First-principles data

Calculations on YScRh5P2 [P4/mmm] with r2SCAN, from the optical spectrum yield a plasma energy of the free electrons of 3.38 eV.
With r2SCAN meta-GGA, we obtain for TlSbO3 [P-31c, No. 163] a density of 6.79 g/cm³, an energy above competing phases of -101 meV/atom and a cohesive energy of 4.03 eV/atom.
Calculations on Sn2CaSrO6 [Imm2, No. 44] with HSE06 hybrid DFT yield a net moment of 0.0 μB/atom.
Calculations on Pd7ScSr2P3 [I-4m2, No. 119] with r2SCAN meta-GGA yield a net moment of 0.0 μB/atom.
With r2SCAN meta-GGA, we obtain for In2ZnPd3 [P-3m1, No. 164] a density of 10.40 g/cm³, an energy above competing phases of 27 meV/atom, a cohesive energy of 3.65 eV/atom and a states at Fermi level of 0.33 per eV per atom.
Calculations on dilithium telluride (Li2Te) [Pn-3m, No. 224] with r2SCAN meta-GGA yield an energy of formation of -0.9 eV/atom. In experiments on Li2Te (Fm-3m), the formation enthalpy is -85 kcal/mol, or -1.23 eV/atom (298 K).
Calculations on Al6MgTe2 [P-4m2, No. 115] with DFT (PBEsol) yield an energy of formation of 0.0 eV/atom.
With r2SCAN meta-GGA, we obtain for IrFe2Ge [F-43m, No. 216] a density of 12.09 g/cm³, an energy above competing phases of 63 meV/atom, a cohesive energy of 5.23 eV/atom and a states at Fermi level of 0.54 per eV per atom.
Calculations on NiAs-type lanthanum monoiodide with PBEsol, at 300 K with vibrations yield a volume at 300 K with vibrations by PBEsol of 31.73 Å³ per atom. In the lab, it shows a volume of 32.46 Å³/atom (diffraction).
With phonons alone in PBEsol, at 300 K, we obtain for vanadium hemicarbide (V2C) [P-3m1, No. 164] a mean free path of electrons at 300 K of 9.0 nm.
Calculations on Ca2Tl4O3 [P-3m1, No. 164] with r2SCAN meta-GGA yield an energy of formation of -1.6 eV/atom.
Calculations on Al2PtPd [Fm-3m, No. 225] with r2SCAN meta-GGA yield a volume of 14 Å³/atom.
Calculations on GaZnLi [Cmcm, No. 63] with r2SCAN meta-GGA yield a density of 5.29 g/cm³, a cohesive energy of 2.17 eV/atom and a states at Fermi level of 0.271 per eV per atom.
Calculations on Zn3InGaS5 [R3m] with HSE06 hybrid DFT yield a calculated band gap of 1.3 eV.
Calculations on TaNbO2I4 [Cm] with r2SCAN, of the electrons alone yield a birefringence of 0.608 and a refractive index of 2.621.
With r2SCAN+rVV10, we obtain for Pt2Sr2I [P63/mmc, No. 194] a spin polarisation of the current, negative for the minority spin of 24 %, a root-mean-square Fermi velocity of 4.69 10⁵ m/s, a lowest plasma frequency of any direction of 1.20 eV, a resistivity times mean free path of 31.4 10⁻¹⁶ Ω m², a resistivity times mean free path, along the best axis of 22.0 10⁻¹⁶ Ω m² and a resistivity times mean free path, along the worst axis of 206.4 10⁻¹⁶ Ω m².
Calculations on ZrAg2Cl6 [P-31m, No. 162] with r2SCAN meta-GGA yield a change of the mean refractive index with pressure of 25.80 10⁻³ per GPa, a largest stress-optic coefficient of 80.34 per TPa, a largest acousto-optic figure of merit for longitudinal sound of 52.19 10⁻¹⁵ s³/kg and a largest Brillouin figure n⁷p²/ρv of 1381 10⁻⁹ m² s/kg.
Calculations on eta-InCu2 [P63/mmc, No. 194] with r2SCAN+rVV10 yield a net moment of 0.0 μB/atom.
Calculations on CaTi2N3 [Immm] with r2SCAN meta-GGA yield an energy of formation of -1.7 eV/atom.
Calculations on Al2TeS4 [C2/m, No. 12] with r2SCAN meta-GGA yield an electronic permittivity of 6.38.
Calculations on palladium monohydride (PdH) [Fm-3m, No. 225] with DFT (PBEsol) yield a volume of 8 Å³/atom. In the lab, it shows a volume of 8.12 Å³/atom (diffraction).
With HSE06 hybrid DFT, we obtain for Hg2SiSBr3 [P-1, No. 2] a calculated least direct gap of 2.51 eV.
Calculations on Ag2SrGeSe4 [I222, No. 23] with r2SCAN+rVV10 yield an energy of formation of -0.8 eV/atom.
With r2SCAN meta-GGA, we obtain for PdY5Te4 [I4/m, No. 87] (remark: the magnetic order is undecided) a net moment of 0.1 μB/atom.
With r2SCAN meta-GGA, we obtain for hexagonal LaCl3 [P63/m] a net moment of 0.0 μB/atom.
Calculations on CaBa5C12O12N12 [R-3, No. 148] with HSE06 hybrid DFT yield a calculated least direct gap of 5.99 eV.
Calculations on Ni3Ga3Ge4 [Im-3m] with r2SCAN meta-GGA yield a net moment of 0.0 μB/atom.
Calculations on tetragonal caesium azide with r2SCAN meta-GGA yield an electronic permittivity of 2.54, a lowest optical vibration at Γ of 46 cm⁻¹ and a highest vibration at Γ, with the longitudinal shift of 2142 cm⁻¹.
Calculations on Tl2CdZrS4 [C2/c] with r2SCAN meta-GGA yield a mean electron mass of 0.59 m_e.
With r2SCAN meta-GGA, we obtain for Zn2SrAs2 [P-3m1, No. 164] a density of 5.47 g/cm³.
Calculations on AuLi3S2 [Ibam, No. 72] with a calculation of effective masses (r2SCAN on HSE06's structure, without spin-orbit coupling) yield a mean hole mass in r2SCAN of 0.50 mₑ, a density-of-states mass of the electrons of 0.68 mₑ, an electron mass in the lightest direction of 0.38 mₑ, an electron mass in the heaviest direction of 0.47 mₑ, an electrons' distance to the next band at their edge of 0.78 eV and a density-of-states mass of the holes of 0.76 mₑ.
Calculations on TiAlCsO4 [Imm2, No. 44] with r2SCAN meta-GGA yield a density of 3.50 g/cm³, an energy above competing phases of 13 meV/atom and a cohesive energy of 5.96 eV/atom.